First-principles data

When B1 YS (-1% uniaxial strain along [110]) is calculated with DFT-r2SCAN (remark: without LO-TO splitting), the highest zone-center phonon is 294 cm⁻¹.
When SrZn2N2 (P-3m1, No. 164) is calculated with DFT-PBEsol (remark: without LO-TO splitting), the highest zone-center phonon is 459 cm⁻¹.
Experimentally, unstrained SrO (Fm-3m) has a highest zone-centre phonon of 224 cm⁻¹. When rock-salt SrO (Fm-3m) (+0.5% biaxial strain in the (111) plane) is calculated with DFT-PBEsol (remark: without LO-TO splitting), the highest zone-center phonon is 202 cm⁻¹.
When PtCu2 (Immm, No. 71) is calculated with PET-OMAD-S (machine-learned potential) (remark: without LO-TO splitting), the highest zone-center phonon is 213 cm⁻¹.
Experimentally, SrSe (Fm-3m) at ambient pressure has a zone-centre TO phonon of 141 cm⁻¹. We ran DFT-PBEsol on B1 SrSe (at 6 GPa) (remark: without LO-TO splitting) and found that its highest zone-center phonon is 168 cm⁻¹.
Experimentally, LiCl (Fm-3m) has a highest zone-centre phonon of 201 cm⁻¹ (film, far-infrared transmission). We ran DFT-PBE on rock-salt LiCl (Fm-3m) (remark: without LO-TO splitting) and found that its highest zone-center phonon is 170 cm⁻¹.
We ran EAM (force field) on Ta2AgAl5 (P4/mmm) (remark: without LO-TO splitting) and found that its highest zone-center phonon is 284 cm⁻¹.
When γ-MoC (P-6m2, No. 187) is calculated with PET-OMAD-S (machine-learned potential) (remark: without LO-TO splitting), the highest zone-center phonon is 589 cm⁻¹.
When HfTa3Al2C2 (P3m1) is calculated with PET-OMat-S (machine-learned potential) (remark: without LO-TO splitting), the highest zone-center phonon is 654 cm⁻¹.
We ran DFT (LDA) on Sn3Si5 (P-4m2, No. 115) (remark: without LO-TO splitting) and found that its highest zone-center phonon is 429 cm⁻¹.
In the lab, unstrained BaS (Fm-3m) shows a highest zone-centre phonon of 150 cm⁻¹ (infrared reflection TO mode). When rock-salt BaS (+1.6% biaxial strain in the (001) plane) is calculated with PBE+D3(BJ) (remark: without LO-TO splitting), the highest zone-center phonon is 162 cm⁻¹.
When tetragonal Pt2Si (+1.12% shear strain between [100] and [001]) is calculated with DFT-r2SCAN (remark: without LO-TO splitting), the highest zone-center phonon is 337 cm⁻¹.